{"compound": "SnGe3SSe3", "space_group": "No. 6", "system": "at 1 GPa", "method": "HSE", "calculated VBM–CBM gap [eV]": 1.04}
{"compound": "MgZnAl4O8", "space_group": "No. 216", "system": "+1.5% biaxial strain in the (111) plane, other dimensions held", "method": "HSE06@PBE", "calculated VBM–CBM gap [eV]": 6.02}
{"compound": "Cs2CdSeSO6", "space_group": "R3m", "method": "LAK", "calculated VBM–CBM gap [eV]": 3.75}
{"compound": "spinel Na2MoO4", "system": "-1% uniaxial strain along [001]", "method": "HSE06@PBE", "calculated VBM–CBM gap [eV]": 6.34, "experiment": "unstrained Na2MoO4 (Fd-3m): optical gap = 4.57 eV (absorption edge from [F(R)hv]^2 plot, UV-Vis diffuse reflectance)"}
{"compound": "WMoSe4", "space_group": "P-3m1", "method": "LDA", "calculated VBM–CBM gap [eV]": 0.82, "experiment": "Mo0.5W0.5Se2 (monolayer, P63/mmc): optical gap = 1.57 eV (monolayer, 300 K, photoluminescence)"}
{"compound": "InGaAlP3", "space_group": "P3m1", "method": "r²SCAN+rVV10", "calculated VBM–CBM gap [eV]": 1.36}
{"compound": "BiSeCl", "space_group": "No. 62", "method": "HSE06@PBE", "calculated VBM–CBM gap [eV]": 2.18}
{"compound": "CdZnTeSe", "space_group": "R3m", "system": "+1.2% shear strain between [1-100] and [0001]", "method": "HSE06@PBE", "calculated VBM–CBM gap [eV]": 1.54}
{"compound": "WTiO4", "space_group": "P-4m2", "method": "GGA-PBE", "calculated VBM–CBM gap [eV]": 0.00}
{"compound": "CaTiO3", "space_group": "No. 160", "method": "AM05", "calculated VBM–CBM gap [eV]": 2.29, "experiment": "CaTiO3 (perovskite, Pnma): band gap = 3.56 eV"}
{"compound": "SrCr2As2", "space_group": "No. 139", "system": "+3.6% uniaxial strain along [001]", "method": "r²SCAN", "remark": "doubtful: it relaxed to a cell whose proportions differ from the given one's by over 8%", "calculated VBM–CBM gap [eV]": 0.00, "experiment": "unstrained SrCr2As2 (I4/mmm): band gap = 0 eV (metallic, no gap)"}
{"compound": "rhombohedral perovskite LaAlO3", "method": "PBEsol+D3", "calculated VBM–CBM gap [eV]": 3.95, "experiment": "band gap = 5.6 eV (single crystal, optical measurement)"}